[HSE] NbVO5 in P4/nmm, no. 129, neutral O-site vacancy (next to 1 Nb), cell size N_atoms = 28: calculated largest energy gap near the Fermi level = 2.990 eV, calculated electronic gap between occupied and empty levels = 0.000 eV
[HSE] ordered Sn0.5Ge0.25Si0.25 in I-42d, no. 122, neutral Si-on-Ge antisite defect, cell size N_atoms = 32: calculated largest energy gap near the Fermi level = 0.647 eV, calculated electronic gap between occupied and empty levels = 0.647 eV
[HISS] scheelite-type CaMoO4 in I4_1/a, no. 88: calculated largest energy gap near the Fermi level = 5.795 eV, calculated electronic gap between occupied and empty levels = 5.795 eV [lab value: band gap = 4.76 eV (single crystal, optical absorption edge)]
[B3LYP] WMoO4 in P-6m2, under +2% of biaxial strain in the (0001) plane: calculated largest energy gap near the Fermi level = 0.943 eV, calculated electronic gap between occupied and empty levels = 0.943 eV
[HSE] PbCd2Hg2Se5 in P1, no. 1, neutral Cd-site vacancy (site 1 of 2), cell size N_atoms = 30: calculated largest energy gap near the Fermi level = 1.159 eV, calculated electronic gap between occupied and empty levels = 0.282 eV
[HSE] GaSF, neutral S-site vacancy in a sheet, cell size N_atoms = 48: calculated largest energy gap near the Fermi level = 2.888 eV, calculated electronic gap between occupied and empty levels = 2.888 eV
[TASK] Ba2Cd2Sb3 in C2/m, no. 12: calculated largest energy gap near the Fermi level = 0.563 eV, calculated electronic gap between occupied and empty levels = 0.563 eV
[HSE] LaBiAl2O6 in R3, Pb substituting for Bi, 1 in 4: calculated largest energy gap near the Fermi level = 3.126 eV, calculated electronic gap between occupied and empty levels = 0.920 eV, total magnetic moment per cell = 1 μB, maximum local spin moment = 0.204 μB
[GGA-PBEsol] rhombohedral Al4C3, Na-for-Al substitution (1-fold site), doped with 6.25% sodium (remark: doubtful: the moment doesn't fit the electron count, so bands are partly filled on this k-mesh): calculated largest energy gap near the Fermi level = 1.717 eV, calculated electronic gap between occupied and empty levels = 0.000 eV [lab value: undoped Al4C3 (R-3m): band gap = 2.3 eV (single crystal, optical absorption)]
[r2SCAN-L] Mo3S4 in R-3: calculated largest energy gap near the Fermi level = 0.485 eV, calculated electronic gap between occupied and empty levels = 0.000 eV [lab value: band gap = 0 eV (Mo6PbS8 type, a metal, no gap)]
[DD-r2SCANH] zircon-type LuVO4 in I41/amd, Cd substituting for Lu, 1 in 8 (remark: doubtful: the k-mesh, or the interpolation on it, may be too coarse): calculated largest energy gap near the Fermi level = 4.540 eV, calculated electronic gap between occupied and empty levels = 0.480 eV [lab value: undoped LuVO4 (I41/amd): band gap = 3.76 eV (optical absorption)]
[r2SCAN+rVV10] ordered PbS0.2Se0.6Te0.2 in Cm, no. 8, neutral Se-site vacancy (site 2 of 3), cell size N_atoms = 30: calculated largest energy gap near the Fermi level = 0.523 eV, calculated electronic gap between occupied and empty levels = 0.523 eV
[GGA-PBEsol] chalcopyrite CuBSe2 in I-42d, no. 122, Pd-for-Cu substitution, doped with 6.25% palladium: calculated largest energy gap near the Fermi level = 1.126 eV, calculated electronic gap between occupied and empty levels = 0.000 eV
[HSE] MoTe2, Al-for-Mo substitution in a sheet, doped with 6.25% aluminum: calculated largest energy gap near the Fermi level = 0.913 eV, calculated electronic gap between occupied and empty levels = 0.913 eV, total magnetic moment per cell = 3 μB, maximum local spin moment = 0.519 μB
[DD-RSH-CAM] ilmenite-type MgGeO3 in R-3, no. 148: calculated largest energy gap near the Fermi level = 7.668 eV, calculated electronic gap between occupied and empty levels = 7.668 eV [lab value: MgGeO3 (Pbca): optical gap = 5.68 eV (polycrystal, 295 K, diffuse reflectance)]
[HSE] KMnSbCl6 in P312, no. 149, neutral interstitial H atom, cell size N_atoms = 27: calculated largest energy gap near the Fermi level = 3.472 eV, calculated electronic gap between occupied and empty levels = 3.472 eV, total magnetic moment per cell = 14 μB, maximum local spin moment = 4.571 μB
[HSE] orthorhombic perovskite LaScO3: calculated largest energy gap near the Fermi level = 5.872 eV, calculated electronic gap between occupied and empty levels = 5.872 eV [lab value: band gap = 6.0 eV (onset of optical conductivity)]
[MN15] CaAg2C2O6 in R-3, no. 148, Pb-for-Ag substitution, sublattice concentration 1/8 (remark: doubtful: a hybrid seldom loses a moment, so this one has probably kept a false state from its start): calculated largest energy gap near the Fermi level = 2.767 eV, calculated electronic gap between occupied and empty levels = 0.000 eV, total magnetic moment per cell = 0.000 μB, maximum local spin moment = 0.000 μB
[r²SCAN] NaScBi2O6 in R3, no. 146 (remark: doubtful): calculated largest energy gap near the Fermi level = 2.166 eV
[LDA] Ga2AlN3 in Pm, no. 6, Hg-for-Al substitution (site 2 of 2), sublattice concentration 1/8: calculated largest energy gap near the Fermi level = 2.070 eV, calculated electronic gap between occupied and empty levels = 0.000 eV [lab value: Ga2AlN3 (alloy, P63mc): band gap = 4.09 eV (film, photoluminescence peak)]
[HSEsol] Mg2Y3CrS8 in R-3m, no. 166, neutral S-site vacancy (next to 1 Mg and 3 Y), cell size N_atoms = 28: calculated largest energy gap near the Fermi level = 1.131 eV, total magnetic moment per cell = 6 μB, maximum local spin moment = 3.075 μB
[r2SCAN+rVV10] Cd7ZnSe5Te3 in P3m1, P substituting for Se (site 3 of 5), 1 in 15 (remark: doubtful): calculated largest energy gap near the Fermi level = 0.488 eV
[mBEEF] MgGeP2 in I-42d, no. 122, Cl-for-P substitution, sublattice concentration 1/16: calculated largest energy gap near the Fermi level = 0.815 eV, calculated electronic gap between occupied and empty levels = 0.815 eV [lab value: undoped MgGeP2 (sphalerite, F-43m): band gap = 2.0 eV]
[r2SCAN+D3(BJ)] stibioclaudetite (SbAsO3), Zn-for-Sb substitution, sublattice concentration 1/8: calculated largest energy gap near the Fermi level = 3.204 eV, calculated electronic gap between occupied and empty levels = 0.568 eV
[HISS] HgTe in F-43m, no. 216, Ca-for-Hg substitution, sublattice concentration 1/16: calculated largest energy gap near the Fermi level = 0.555 eV, calculated electronic gap between occupied and empty levels = 0.555 eV [lab value: undoped HgTe (F-43m): band gap = 0.0 eV (300 K)]
[RS-DDH] YSeF in P2_1/m, no. 11, P-for-Se substitution (site 1 of 4), doped with 12.5% phosphorus: calculated largest energy gap near the Fermi level = 1.717 eV, calculated electronic gap between occupied and empty levels = 0.000 eV
[DD-RSH-CAM] KNa2Ag3P2 in R-3m, no. 166: calculated largest energy gap near the Fermi level = 1.353 eV, calculated electronic gap between occupied and empty levels = 1.353 eV
[HISS] RbSbF3Br in P-1, no. 2, Ge-for-Sb substitution, sublattice concentration 1/6: calculated largest energy gap near the Fermi level = 2.277 eV, calculated electronic gap between occupied and empty levels = 2.261 eV, total magnetic moment per cell = 1 μB
[DD-r2SCANH] Mg2Zn4S3Se3 in Cm: calculated largest energy gap near the Fermi level = 3.477 eV, calculated electronic gap between occupied and empty levels = 3.477 eV
[HSE] Ba2AlTaO6 in Fm-3m, no. 225, Ir-for-Ta substitution, sublattice concentration 1/4: calculated largest energy gap near the Fermi level = 2.387 eV, calculated electronic gap between occupied and empty levels = 1.371 eV, total magnetic moment per cell = 2 μB, maximum local spin moment = 1.155 μB
[HSE] ilmenite NiTiO3, La-for-Ti substitution, sublattice concentration 1/8 (remark: not the ground state): calculated largest energy gap near the Fermi level = 3.365 eV, calculated electronic gap between occupied and empty levels = 0.000 eV, total magnetic moment per cell = 15 μB, maximum local spin moment = 1.729 μB
[RS-DDH] YGaAl6N8 in P-42m, no. 111, Ba-for-Y substitution, sublattice concentration 1/4: calculated largest energy gap near the Fermi level = 2.502 eV, calculated electronic gap between occupied and empty levels = 0.947 eV, total magnetic moment per cell = 1 μB, maximum local spin moment = 0.169 μB